r2SCAN meta-GGA gives InAl₂P₃ [#44] a calculated Eg^dir of 1.958 eV.

B1WC gives CaAgAsO₄ [#82] a calculated Eg^dir of 3.572 eV.

HSE06 hybrid DFT gives Cd₄HgSTe₄ [#160] a calculated Eg^dir of 0.707 eV.

rSCAN predicts that MgPb3Sn2Se6 [P3m1] (+1.8% shear strain between [11-20] and [1-100]) has a calculated Eg^dir of 0.292 eV.

M06-SX gives InGa₃PSb₂As [#25] (-2% uniaxial strain along [001]) a calculated Eg^dir of 0.628 eV.

HSE06 hybrid DFT predicts that Sc6YGaO12 [R-3] has a calculated Eg^dir of 6.240 eV.

DD-r2SCANH predicts that CdGa₂Se₄ (cadmium selenogallate) [#111] has a calculated Eg^dir of 2.306 eV. Measurements on CdGa2Se4 (thiogallate, I-4) find a smallest direct gap of 2.32 eV (300 K, allowed transition, optical).

HSE06 hybrid DFT predicts that Y₃Sc₂Al₂N₇ [#166] has a calculated Eg^dir of 1.892 eV.

r2SCAN meta-GGA predicts that RuGa₂ [#70] (+2.25% biaxial strain in the (001) plane) has a calculated Eg^dir of 1.128 eV.

DD-RSH-CAM gives SrLaNO [R3m] a calculated Eg^dir of 3.286 eV.

HSE06 hybrid DFT gives SrTe [P63/mmc] (+2.4% uniaxial strain along [11-20]) a calculated Eg^dir of 2.909 eV. In experiments on unstrained SrTe (Fm-3m), the smallest direct gap is 3.6 eV (optical spectroscopy).

HSE06+D3(BJ) predicts that TiSn2S3Se3 [P3m1] has a calculated Eg^dir of 1.147 eV.

HSE06 hybrid DFT predicts that HfTiSn₂C₄ [#156] (-3% biaxial strain in the (11-20) plane, other dimensions held) has a calculated Eg^dir of 2.060 eV.

HSE06 hybrid DFT gives orthorhombic dicadmium stannate (+1.5% uniaxial strain along [001]) a calculated Eg^dir of 2.095 eV.

DD-RSH-CAM gives K₂ZnSe₂ [#72] a calculated Eg^dir of 4.100 eV. In experiments on K2ZnSe2 (Ibam), the band gap is 3.4 eV (powder, diffuse reflectance).

DFT (PBEsol) gives ilmenite-type sodium metaniobate [#148] (+1% biaxial strain in the (0001) plane) a calculated Eg^dir of 4.081 eV. In experiments on unstrained NaNbO3 (Pbcm), the smallest direct gap is 4.45 eV (295 K, spectroscopic ellipsometry).

r2SCAN meta-GGA gives PtSSe [#166] (+5.4% shear strain between [1-100] and [0001]) a calculated Eg^dir of 0.931 eV.

HSE06 hybrid DFT predicts that akimotoite (magnesium metasilicate) [#148] has a calculated Eg^dir of 8.261 eV. In the lab, MgSiO3 (enstatite, Pbca) shows a band gap of 8.8 eV (300 K, normal-incidence specular reflectance).

DD-r2SCANH predicts that Sr4SbBiO [I4mm] has a calculated Eg^dir of 2.068 eV.

DFT (PBEsol) gives Sc₂O₂S (scandium oxysulphide) [#164] (-1.5% uniaxial strain along [0001]) a calculated Eg^dir of 2.865 eV.

PBEsol+D3 predicts that Al₂BN₂P [#44] has a calculated Eg^dir of 1.316 eV.

DSH gives PbBrI [#11] (-2% biaxial strain in the (100) plane) a calculated Eg^dir of 3.841 eV.

DFT-LDA gives MgCd2Se3 [Cmc21] (+2% biaxial strain in the (001) plane) a calculated Eg^dir of 0.894 eV.

WC predicts that CsRbHgTe [F-43m] has a calculated Eg^dir of 2.045 eV.

DFT-LDA gives HfZr2TiO8 [Pm] a calculated Eg^dir of 3.551 eV.

HSE12 gives SrAl₂S₂Se₂ [#66] (on the lattice of SrGa2S2Se2) a calculated Eg^dir of 4.640 eV.

RS-DDH gives B₂NP [#115] (-1.5% biaxial strain in the (110) plane) a calculated Eg^dir of 1.947 eV.

PBE0-1/3 gives BAl2N3 [Cc] (-2% biaxial strain in the (100) plane) a calculated Eg^dir of 6.043 eV.

HSE06 hybrid DFT predicts that Ga₂SiS [#122] (+2% uniaxial strain along [100]) has a calculated Eg^dir of 2.103 eV, a ΔE vs. the undeformed cell of 1.913 meV/atom and a stress along the uniaxial loading direction (positive for tension) of 1.439 GPa.

HISS predicts that Pb2GeSSe2 [Imm2] has a calculated Eg^dir of 0.930 eV and an orientationally averaged effective hole mass (harmonic average) of 0.163 m_0.

HSE06 hybrid DFT gives BaCaSi [Pnma] a calculated Eg^dir of 0.674 eV.

r2SCAN+rVV10 gives In₂GaF₅ [#107] (+1% uniaxial strain along [110]) a calculated Eg^dir of 2.904 eV.